First-principles data

cubic Zn₂Ge (Fm3̄m) was studied in DFT (r2SCAN), where its C44 equals 29.13 GPa, its Poisson's ratio from the Hill-averaged bulk and shear moduli equals 0.367, its speed of sound (longitudinal, polycrystalline) equals 4.020 km s⁻¹, its vt (polycrystal) equals 1.843 km s⁻¹ and its Debye temperature from elastic constants equals 237.5 K.
monoclinic ZnCd₃S₃Se (Pm) was studied in PET-MAD-S 1.6 (machine-learned potential), where its G_VRH equals 17.99 GPa, its E_VRH equals 49.11 GPa, its Poisson's ratio from the Hill-averaged bulk and shear moduli equals 0.365, its speed of sound (longitudinal, polycrystalline) equals 4.169 km s⁻¹, its vt (polycrystal) equals 1.922 km s⁻¹ and its Debye temperature from elastic constants equals 221.6 K.
monoclinic HfZrSiGe (Pm) was studied in RPBE, where its volume equals 18.5 Å³ per atom.
Within DFT-PBEsol, Al2CS (P3m1) is found to have a bulk modulus B0 of 95 GPa.
Within PBE+D3(BJ), an atomically thin sheet of BiSbTe₃ (+3% biaxial strain in its plane) is found to have an electron affinity of 4.68 eV.
orthorhombic zirconium (Zr) (Ibam) was studied in DFT-PBE, where its volume equals 23.4 Å³ per atom. When Zr (Im-3m) is measured, the volume is 23.72 Å³/atom (diffraction).
Within PBE+D3(BJ), trigonal SnTiS₃Se (P3m1) is found to have an enthalpy of formation of -0.89 eV per atom.
cubic BiNiSc (F4̄3m) (on the lattice of ScNiSb) was studied in DFT (r2SCAN), where its maximum site-projected spin moment equals 0.000 Bohr magnetons, its Poisson's ratio from the Hill-averaged bulk and shear moduli equals 0.270, its speed of sound (longitudinal, polycrystalline) equals 4.949 km s⁻¹, its vt (polycrystal) equals 2.780 km s⁻¹ and its Debye temperature from elastic constants equals 346.5 K.
monoclinic Bi₂VMnBr₂ (Pm) was studied in DFT (LDA) (remark: not the ground state), where its total magnetic moment per atom equals 0.93 μB/atom.
rhombohedral BiSbS₃ (R3m) was studied in DFT (LDA), where its volume equals 23.5 Å³ per atom.
An atomically thin sheet of WSeTe (+4.8% biaxial strain in its plane) was studied in HSE06@PBE (remark: doubtful), where its ionization potential equals 5.34 eV.
Within PET-MAD-S 1.6 (machine-learned potential), an atomically thin sheet of CuTe₂I is found to have a min. optical phonon freq. at Γ (imag. as negative) of 40.95 cm-1.
Within RPBE, an atomically thin sheet of Bi₂MnTe₄ is found to have a maximum site-projected spin moment of 4.141 Bohr magnetons.
trigonal Bi₂Sc₂AsCl (P3m1) (on the lattice of Lu2Bi2AsCl) was studied in r²SCAN+D3(BJ), where its mean distance to the closest neighbouring atom equals 2.890 Å and its average Sc-site bond length (first coordination sphere) equals 3.133 Å.
Within DFT (LDA), orthorhombic NiPdCoMn (Pmm2) is found to have a volume of 11.5 Å³ per atom.
Within DFT-PBEsol, Mg2ZnO3 (P-3m1) (+1% biaxial strain in the (0001) plane) is found to have a hole effective mass (harmonic mean over directions) of 1.080 m₀, an E(ε) − E(0) of 1.971 meV atom⁻¹ and a mean in-plane stress σ∥ (positive = tensile) of 3.575 GPa.
GeSi5 (Cm) (+1.2% biaxial strain in the (001) plane) was studied in mBJ, where its theoretical minimum vertical band gap equals 1.095 eV.
trigonal Ga₂TeSe (P3m1) (-0.8% uniaxial strain along [11-20]) was studied in PBE+D3(BJ), where its volume equals 27.1 Å³ per atom.
Within PET-OMat-S (machine-learned potential), cubic GaAuCu₂ (Fm3̄m) is found to have a C11 of 115.1 GPa, a C12 of 123.3 GPa and a C44 of 36.97 GPa.
beta-cristobalite silicon(IV) oxide (I4̄2d) (+1% biaxial strain in the (001) plane) was studied in DFT-PBE (remark: without LO-TO splitting), where its top zone-centre optical mode equals 1108 cm-1. Experiment gives unstrained SiO2 (P42/mnm) a highest zone-centre phonon of 966.2 cm⁻¹ (Raman).
rhombohedral AlInO₃ (R32) was studied in DFT-PBEsol, where its bulk modulus B0 equals 201 GPa.
Within DFT (r2SCAN), Ga3YN4 (Cm) is found to have an avg. NN distance at the Y site (4 neighbors) of 2.179 Å.
orthorhombic SnCu₃Ag₃Sb (Pmm2) was studied in PET-OMAD-S (machine-learned potential), where its min. optical phonon freq. at Γ (imag. as negative) equals 57.90 cm-1.
hexagonal AlHf₄GeC₂ (P6̄m2) (on the lattice of Ti4AlGeC2) was studied in WC, where its DOS within ~0.2 eV of EF equals 0.341 states/eV per atom.
hexagonal La2O2S (P-3m1) (-0.75% biaxial strain in the (0001) plane) was studied in MACE-MPA-0 (machine-learned potential) (remark: without LO-TO splitting), where its top zone-centre optical mode equals 370 cm-1.
Within HSE06@PBE, monoclinic W₂ZnCdO₈ (P2) is found to have a theoretical band gap of 4.71 eV.
Cu6AlSn (Pmm2) was studied in PW91, where its DOS within ~0.2 eV of EF equals 0.277 states/eV per atom.
Within PW91, α-W2C (P-3m1) (remark: doubtful: it includes the strain energy of another functional's geometry) is found to have a relative energy vs. the P3̄1m polymorph of 58.56 meV atom⁻¹.
Within DFT-PBE, tetragonal ZnCs₃Cl₅ (I4/mcm) (+1.5% uniaxial strain along [100], other dimensions held) is found to have a theoretical band gap of 4.62 eV.
Within DFT-PBEsol, an atomically thin sheet of Sn₃S₄Se₂ (+1.5% uniaxial strain in its plane, at right angles to a shortest lattice vector, other dimensions held) is found to have an electron affinity of 5.28 eV.
Ti4AlCN4 (R3m) was studied in DFT-PBE, where its DOS within ~0.2 eV of EF equals 0.323 states/eV per atom.
Within PET-OMAD-S (machine-learned potential), rock-salt AlAs (Fm-3m) (-3% biaxial strain in the (001) plane) is found to have an E(ε) − E(0) of 23.93 meV atom⁻¹ and a mean in-plane stress σ∥ (positive = tensile) of -7.649 GPa.